First-principles data

hybrid DFT (HSE06) gives Hf substituting for Pb in tetragonal PbTiO3 [P4mm] (1 in 8) a theoretical largest spacing between adjacent energy levels near the Fermi level of 3.257 eV and a theoretical HOMO-LUMO gap of 0.035 eV.
PBEsol+SOC gives the (100) face of cerium cobalt germanide (CeCoGe3) [I4mm] (6.4 Å slab) a density of states within about 0.2 eV of the Fermi energy of 1.825 states/eV per atom, a largest on-site spin moment of 0.520 μB and a largest orbital moment magnitude on any atom of 0.639 μB.
DFT (r2SCAN) gives the (101) face of strontium nickel silicide (SrNi2Si2) [I4/mmm] (7.5 Å slab) an electron work function of 4.2 eV.
DFT (r2SCAN) predicts that a bismuth-on-tin substitution (Bi_Sn) (site 2 of 3) in La-Ir-Sn compound La2IrSn8 [Cmmm] (on 1 of 24 sublattice sites) has a unit-cell parameter a of 6.754 angstrom, a lattice parameter b of 6.761 angstrom, a lattice parameter c of 12.51 angstrom, a mean distance between the dopant and its 12 nearest neighbours of 3.414 angstrom and a ΔV/V (per-atom volumes) of 0.627 %.
DFT-PBEsol predicts that the Ga1 In2 Se1 Te2(100) surface [I4mm] (6.3 Å slab) has an electron work function of 4.5 eV.
r2SCAN+D3(BJ) gives Al2O3 (aluminum oxide) [P63/mmc] a theoretical direct band gap of 5.311 eV. Measurements on Al2O3 (R-3c) find a band gap of 9.0 eV.
r2SCAN+D4 gives Sr2SiO4 (strontium orthosilicate) [Fddd] (remark: doubtful: it includes the strain energy of another functional's geometry) a heat of formation of -3.3 eV/atom. Experiment gives Sr2SiO4 (phase not stated) a formation enthalpy of -2304.5 kJ/mol, or -3.4121 eV/atom (298 K).
DFT (r2SCAN) predicts that the (0001) face of La-Pt-Zn compound La2Pt6Zn [P-3m1] (12.1 Å slab) (remark: doubtful) has an electron work function of 4.8 eV.
PET-OMat-S (machine-learned potential) predicts that a gallium-on-silicon substitution (Ga_Si) (site 1 of 6) in As2 Pt1 Si3 [P1] (on 1 of 18 sublattice sites) has an energy of substitution of 0.1 eV.
MACE-MPA-0 (machine-learned potential) predicts that a neutral aluminum vacancy (V_Al) (12-fold site) in Rh-Cu-Al compound RhCu2Al4 [Cmmm] (42-atom supercell, referenced to the pure elements) has a formation enthalpy of 1.8 eV.
optB88-vdW predicts that the (100) surface of ScRhPtIn [I-4m2] (6.4 Å film) has an electron work function of 4.2 eV.
DFT-PBEsol predicts that the (110) surface of CaPtPdIn [F-43m] (7.1 Å film) has a surface energy γ of 0.8 J m⁻².
hybrid DFT (HSE06) gives the (10-11) surface of Ca5Pb3 [P63/mcm] (13.0 Å film) a theoretical Eg of 0.0 eV.
DFT-PBEsol predicts that kappa-phase Zr9Mo4O3 has a density of states within about 0.4 eV of the Fermi energy of 0.697 states/eV per atom.
DFT (LDA) predicts that a sulfur-on-chlorine substitution (S_Cl) (site 1 of 2) in Au1 Cl2 Cs4 H1 [P2/m] (on 1 of 8 sublattice sites) has a total spin moment ms of the cell of 1 μB and a largest on-site spin moment of 0.602 μB.
DFT-PBEsol gives the (110) face of barium calcium ruthenium oxide (Ba2CaRuO6) [Fm-3m] (11.7 Å slab) (remark: not the ground state) an electron work function of 4.0 eV.
hybrid DFT (HSE06) predicts that a neutral palladium-on-copper antisite defect (Pd_Cu) in Al1 Cu2 Ga1 Pd2 Zr2 [P-4m2] (32-atom supercell, referenced to the pure elements) (remark: doubtful: it includes the strain energy of another functional's geometry) has a formation enthalpy of -0.8 eV.
hybrid DFT (HSE06) gives a neutral magnesium vacancy (V_Mg) in Mg-Ga compound MgGa2 [Fd-3m] (48 atoms per supercell) (remark: doubtful) a density of states within about 0.4 eV of the Fermi energy of 0.382 states/eV per atom.
hybrid DFT (HSE06) predicts that a nickel-on-hafnium substitution (Ni_Hf) in Hf2Si (dihafnium silicide) [I4/mcm] (6.25% Ni doping) has a density of states within about 0.4 eV of the Fermi energy of 0.440 states/eV per atom.
DFT-PBEsol gives a bismuth-on-tin substitution (Bi_Sn) in Ge5 Se1 Sn1 Te5 [Pm] (on 1 of 4 sublattice sites) (remark: doubtful) an energy of substitution of 0.7 eV.
r2SCAN+rVV10 gives the (001) face of Fe-Ni compound Fe3Ni2 [Pmna] (11.3 Å slab) (remark: doubtful: it includes the strain energy of another functional's geometry) a surface energy γ of 2.6 J m⁻².
DFT (r2SCAN) predicts that a silver-on-gold substitution (Ag_Au) (site 5 of 7) in Pd-Au-Cu-Sn compound Pd2Au7CuSn6 [Pm] (14.3% Ag doping) (remark: doubtful: the cells may differ in a second way, such as a distortion that only some of them made, so their differences needn't come from the stated change) has a density of states within about 0.4 eV of the Fermi energy of 0.349 states/eV per atom.
DFT (r2SCAN) gives the Nb-Co-Pt-Al compound NbCoPtAl [F222] a speed of sound (shear waves, polycrystal) of 2.465 km/s and an elastic Debye temperature θD of 337.4 K.
DFT (LDA) gives the Ag2 Ge1 Mg1 Se4(100) surface [I-4] (5.9 Å slab) (remark: doubtful: it includes the strain energy of another functional's geometry) a surface energy γ of 0.5 J m⁻².